First-principles data

Within PBEsol, La3FeGaS7 (P63) (spins ferromagnetic) (remark: doubtful: the run may have ended in a false, metastable or unconverged electronic or spin state) is found to have a cell parameter a of 9.739 angstrom, a c-axis length of 6.237 angstrom, a D_calc of 4.970 g/cm^3 and a mean nearest-neighbour distance of 2.424 angstrom. Measurements on La3FeGaS7 (P63) find a = 10.197 Å (powder XRD). Within optB88-vdW, T′-CuLa2O4 (I4/mmm) (-0.8% isotropic strain within the (100) plane) is found to have a density of states N(E) averaged over approximately EF ± 0.2 eV of 0.198 states/eV per atom. WV2S2Se4 (P3m1) (no spin) was studied in rev-vdW-DF2, where its cell parameter a equals 3.247 angstrom, its c-axis length equals 19.42 angstrom, its D_calc equals 6.234 g/cm^3 and its mean nearest-neighbour distance equals 2.458 angstrom. CsMgF3 (Pm-3m) was studied in HSE06, where its D_calc equals 4.766 g/cm^3, its mean nearest-neighbour distance equals 2.280 angstrom, its cell parameter a equals 4.210 angstrom and its average of the 4 shortest interatomic distances from the Mg site equals 2.105 angstrom. Within PET-OMat-S+D3(BJ) (machine-learned potential), C6HI2N3O6 (C2) (at a pressure of 1.5 GPa) is found to have an average volume per atom of 13 Å³/atom. Within PBEsol, W2BiCuO8 (P1) is found to have an average volume per atom of 13 Å³/atom. Measurements on it find a volume of 13.12 Å³/atom (diffraction). Fe2Ba2LiN3 (C2/c) was studied in SCAN+rVV10, where its maximum local spin moment equals 2.857 Bohr magnetons. NaS (Cmce) (+2.25% shear, axes [100] and [010]) was studied in PBE0, where its calculated Eg^dir equals 3.823 eV. Within LDA, C6H4F8N2O6 (P-1) (at a pressure of 1 GPa) (remark: doubtful) is found to have a direction-averaged hole mass mh (harmonic mean) of 7.172 mₑ. Within PBEsol, rock-salt TlCl (Fm-3m) (+2% isotropic strain within the (110) plane) (remark: doubtful) is found to have a static εr of 23. As measured, unstrained TlCl (Pm-3m) has a static permittivity of 31.9 (table mostly at 300 K). NbZr3N (Pm-3m) was studied in HSE06, where its density of states N(E) averaged over approximately EF ± 0.2 eV equals 0.451 states/eV per atom. Within PBE0, RbCs3OI2 (Immm) (+2% (001) biaxial strain, out-of-plane dimension fixed) is found to have a calculated band gap of 2.7 eV. Al3Sc2In2N7 (I4/mmm) (+1.5% biaxial strain in the (001) plane) was studied in B1WC, where its calculated Eg^dir equals 1.887 eV. Within rev-vdW-DF2, MoNb2S2Se4 (P3m1) is found to have a formation energy from the elements of -0.9 eV atom⁻¹. Within LDA, C4H20B4Cl2N2O6 (P-1) (at a pressure of 1 GPa) is found to have a calculated band gap of 3.7 eV. GeBi4STe6 (P-3m1) was studied in HSE06, where its calculated band gap equals 0.8 eV. Within HSE06@PBE, InNaS2 (R-3m) is found to have a calculated Eg^dir of 3.004 eV. Within BEEF-vdW, Ga3InN2As2 (R3m) is found to have a formation energy from the elements of 0.1 eV atom⁻¹. MgP2O6 (P-31m) (using the MgAs2O6 cell parameters) was studied in MACE-MPA-0 (machine-learned potential), where its B0 equals 68 GPa. ordered In2Se0.5S0.5 (R-3m) (at a pressure of 1 GPa) was studied in HSE06, where its calculated band gap equals 0.0 eV. Within rVV10, RuF2Br2 (Cmmm) (remark: not the ground state) is found to have a G_Hill of 14.06 GPa, a Young's modulus (Voigt–Reuss–Hill average) of 35.40 GPa, a maximum local spin moment of 1.208 Bohr magnetons and a Poisson's ratio (Voigt–Reuss–Hill average) of 0.259. AgAu4PdSn2 (Pmm2) was studied in r2SCAN, where its average volume per atom equals 19 Å³/atom. NbMoSe4 (Pm) was studied in PBEsol+SOC, where its density of states N(E) averaged over approximately EF ± 0.2 eV equals 0.573 states/eV per atom. ordered Sc3Zr0.5Ti0.5 (Pmm2) was studied in HSE06, where its density of states N(E) averaged over approximately EF ± 0.2 eV equals 0.696 states/eV per atom, its spin polarisation in the vicinity of the Fermi level equals -30.22 % and its maximum local spin moment equals 1.857 Bohr magnetons.